Calculated properties

At the LAK level, CuMnO2 (P-1) (at 2.5 GPa) (remark: doubtful) shows a harmonic average of the effective mass of holes over crystal directions of 2.280 m₀.
According to GGA-PBE, GeSiO4 (Pmn21, #31) has a volume of 8.9 Å^3/atom.
At the MACE-MPA-0 (machine-learned potential) level, HfMn (Pm-3m) shows a longitudinal sound speed in the polycrystalline material of 4.348 km s⁻¹, a polycrystalline transverse sound velocity of 2.515 km s⁻¹ and a Debye temperature ΘD from the average sound velocity of 330.1 K.
At the AM05+SOC level, hcp iridium (+2% (0001) biaxial strain) shows an electronic density of states near the Fermi level (within about 0.2 eV) of 1.285 states/eV per atom.
At the r²SCAN level, KVH3 (Pm-3m, #221) shows a largest single-site spin moment (m_max) of 2.644 Bohr magnetons.
At the LDA level, Co6PtPd (P4/mmm) shows a net magnetic moment μ of 1.32 μB per atom.
At the mBJ level, MgZnO2 (Ima2) (+2.25% uniaxial strain along [010]) shows a harmonic average of the effective mass of holes over crystal directions of 1.341 m₀.
According to GGA-PBE, Ti2PtNiSi2 (P21/m, #11) has an electronic density of states near the Fermi level (within about 0.4 eV) of 0.509 states/eV per atom.
At the GGA-PBEsol level, Pb2HfTiO6 (Pmm2, #25) shows a calculated band gap Eg of 2.32 eV.
At the GGA-PBE level, B2 indium bismuthide shows a crystal density of 9.047 g/cm³, a nearest-neighbor distance averaged over all atoms of 3.380 angstrom, a unit cell dimension a of 3.903 angstrom and a shortest distance between bismuth and a neighbouring atom of 3.380 angstrom.
At the rev-vdW-DF2 level, V2WMoTe8 (P3m1, #156) (+1% (0001) biaxial strain) shows a net magnetic moment μ of 0.14 μB per atom.
According to SevenNet-l3i5 (machine-learned potential), M'-gadolinium tantalate (+3% (100) biaxial strain) has an energy difference ΔE with respect to the unstrained lattice of 14.95 meV atom⁻¹ and a ⟨σ∥⟩ (tension positive) of 5.632 GPa.
At the HSE06@PBE level, gallium(III) phosphide (under 4 GPa) shows a calculated minimum direct band gap of 2.884 eV. In the lab, GaP (zincblende, F-43m) at ambient pressure shows a smallest direct gap of 2.8 eV (Γ15v to Γ1c).
At the LDA level, YIn3N4 (Pm-3m, #221) shows a volume of 12.9 Å^3/atom.
According to LDA (VWN), WMoSb2Cl2 (P-6m2, #187) has an electronic density of states near the Fermi level (within about 0.2 eV) of 0.890 states/eV per atom.
According to HSEsol, ScAlN2 (C2/m, #12) (remark: doubtful: it includes the strain energy of another functional's geometry) has an energy relative to the ordered Cm structure of -16.37 meV atom⁻¹.
At the SCAN level, Zn2AgAl (F-43m, #216) shows an electronic density of states near the Fermi level (within about 0.2 eV) of 0.345 states/eV per atom and a mean Fermi speed of 11.70 10⁵ m/s.
According to rev-vdW-DF2, α-germanium monoselenide (uniaxial ε_[001] = -4.5%, ε⊥ = 0) (remark: doubtful: the gap is so narrow that the bands may be inverted) has a harmonic average of the effective mass of holes over crystal directions of 0.237 m₀.
According to r²SCAN, sudburyite (PdSb) (P63/mmc) has an electronic density of states near the Fermi level (within about 0.2 eV) of 0.448 states/eV per atom and a mean Fermi speed of 7.932 10⁵ m/s.
According to GGA-PBE, cubic SrTiO3 (Pm-3m) (+2% uniaxial strain along [001]) has a me* of 0.59 m₀. Measurements on SrTiO3 (Pm-3m) find an electron mass of 1.5 mₑ (a cyclotron mass, at a low temperature, by quantum oscillations, on electron-doped single crystals).
According to r²SCAN, sodium lanthanum titanate (Amm2, #38) (in the NaLaHf2O6 lattice) has a harmonic average of the effective mass of holes over crystal directions of 1.435 m₀.
At the LDA level, Li4BaMgSi2 (Pmm2) (-3.6% biaxial strain in the (100) plane) shows an energy difference ΔE with respect to the unstrained lattice of 12.55 meV atom⁻¹ and a ⟨σ∥⟩ (tension positive) of -3.015 GPa.
According to SevenNet-l3i5 (machine-learned potential), DyBi2O4F (P4/mmm, #123) (remark: without LO-TO splitting) has a highest phonon wavenumber at q = 0 (without LO–TO splitting) of 536 1/cm.
According to optB88-vdW, molybdenum has a bulk modulus K of 262 GPa. As measured, Mo (Im-3m) has a bulk modulus of 261.2 GPa.
At the r²SCAN level, Ti6CN5 (C2/m, #12) shows a volume of 9.6 Å^3/atom.
According to r2SCAN+rVV10, TaNb4N5 (R-3m, #166) (under 16 GPa) has an electronic density of states near the Fermi level (within about 0.2 eV) of 0.442 states/eV per atom.
At the MACE-MPA-0+D3(BJ) (machine-learned potential) level, Janus SnSSe (P3m1, #156) shows a volume of 24.0 Å^3/atom.
At the GGA-PBEsol level, RbFe2Bi2 (I4/mmm) (spins alternating (100) planes) shows a crystal density of 7.875 g/cm³ and a nearest-neighbor distance averaged over all atoms of 2.861 angstrom.
According to GGA-PBEsol, cubic perovskite lithium barium hydride (remark: without LO-TO splitting) has a highest phonon wavenumber at q = 0 (without LO–TO splitting) of 932 1/cm.
According to GGA-PBEsol, iron monoboride (Pnma, #62) (+1% uniaxial strain parallel to [001]) has a net magnetic moment μ of 0.55 μB per atom. Measurements on FeB (Pnma) find a net moment of 0.55 μB/atom (from magnetic isotherms, on a polycrystal).
According to GGA-PBEsol, Ge5SiN8 (F-43m, #216) has a me* of 0.37 m₀.
According to LDA, Cd3ZnTe4 (Cm) (-1.5% biaxial strain in the (001) plane) has a me* of 0.07 m₀.